| crystal | space group | case | theory | remark | result | experimental value |
|---|---|---|---|---|---|---|
| In2Al2SeS3 | Cm | Cm order with 60% unlike pairs | DFT-PBEsol | - | calculated energy band gap 0.00 eV | - |
| intermetallic CaMgNiGa₂ | P4/mmm, no. 123 | - | DFT (LDA) | doubtful: it includes the strain energy of another functional's geometry | E_f -0.32 eV/atom | - |
| intermetallic UPt₂Al₃ | P6/mmm, no. 191 | - | DFT-PBEsol | not the ground state | elastic stiffness coefficient c13 99.51 GPa; elastic stiffness coefficient c33 308.4 GPa; elastic stiffness coefficient c44 82.19 GPa; maximum site-projected spin moment 1.710 μ_B; VRH Poisson's ratio 0.282; isotropic aggregate VP 4.695 km s⁻¹ | - |
| intermetallic PdFe | Pm3̄m, no. 221 | - | DFT-PBEsol | not the ground state | net spin moment 1.69 Bohr magnetons per atom | PdFe (alloy, Fm-3m): saturation moment per atom 1.685 μB (magnetic induction) |
| Ta7Fe | Im-3m | - | PET-OMat-S (machine-learned potential) | - | volume per atom 17.3 A^3/atom | - |
| CrInTe4 | P2/m | -1.5% uniaxial strain along [010] | DFT (r2SCAN) | - | density of electronic states g(E) within roughly 0.4 eV on either side of the Fermi level 0.420 states/eV per atom; maximum site-projected spin moment 2.743 μ_B | - |
| Nb2MoO8 | Cmm2 | - | hybrid DFT (HSE06) | - | volume per atom 13.8 A^3/atom | - |
| Gd2S3-type Y2O3 | Pnma | - | DFT (LDA) | doubtful: it includes the strain energy of another functional's geometry | ΔE (vs. Ia3̄ phase) 49.15 meV atom⁻¹ | - |